BaPt2O6 (P-31m); r2SCAN+rVV10; calculated electronic band gap: 0.00 eV
Cs2LiVO4 (Cmc21); DFT-HSE06; calculated electronic band gap: 5.64 eV [expt.: band gap = 3.7 eV (orthorhombic Cmc21, powder, UV-vis-NIR diffuse reflectance)]
PaGe3 (Pm-3m); r2SCAN+rVV10; calculated electronic band gap: 0.00 eV
Ba3Lu4O9 (R32); DFT-HSE06; calculated electronic band gap: 4.70 eV [expt.: Ba3Lu4O9 (R3): band gap = 5.64 eV (powder, diffuse reflectance)]
rhombohedral BiAlO3 (R3c); DD-r2SCANH with spin-orbit coupling; calculated electronic band gap: 4.27 eV
CsBiO2 (C2/c); DFT-HSE06; calculated electronic band gap: 3.39 eV
Rh2UO6 (P42/mnm); an optimally tuned hybrid with spin-orbit coupling; calculated electronic band gap: 1.30 eV
Ca2Pd2Al (C2/c); DFT (LDA); calculated electronic band gap: 0.00 eV
BaSr3Ti4O12 (R3m); DFT-HSE06; calculated electronic band gap: 3.50 eV [expt.: Ba0.25Sr0.75TiO3 (alloy, Pm-3m): band gap = 3.4 eV (film, UV-vis spectrophotometry)]
K2Ge2O5 (C2/c); DD-r2SCANH with spin-orbit coupling; calculated electronic band gap: 7.20 eV
BiAl(BO3)2 (C2); DD-r2SCANH with spin-orbit coupling; calculated electronic band gap: 6.92 eV
ThSi2-type USi2; DFT-r2SCAN; calculated electronic band gap: 0.00 eV
Bi4GeTe7 (P-3m1); HSE06+D3; calculated electronic band gap: 0.73 eV [expt.: band gap = 0.21 eV (electrical resistivity)]
PdCd8Zn7Si16P32 (I-4); DFT-HSE06; calculated electronic band gap: 0.92 eV
In2S3 (R-3c); DFT-HSE06; calculated electronic band gap: 1.48 eV [expt.: In2S3 (beta, tetragonal, I41/amd): band gap = 2.0 eV (single crystal, optical absorption)]
orthorhombic Sb2Se3 (Pnma); DFT-HSE06; calculated electronic band gap: 1.41 eV [expt.: band gap = 1.2 eV (300 K)]